When V₂MgO₄ (I4₁/amd, No. 141) is calculated with HSE12 (remark: not the ground state), the largest spin moment on one atom is 1.683 μB. As measured, it has an ordered moment of 0.7 μB (for V, neutron diffraction). When V₂CaO₅ (Pmmn, No. 59) is calculated with PBEsol+SOC (remark: not the ground state), the largest spin moment on one atom is 0.966 μB and the largest orbital moment on one atom, in size is 0.018 μB.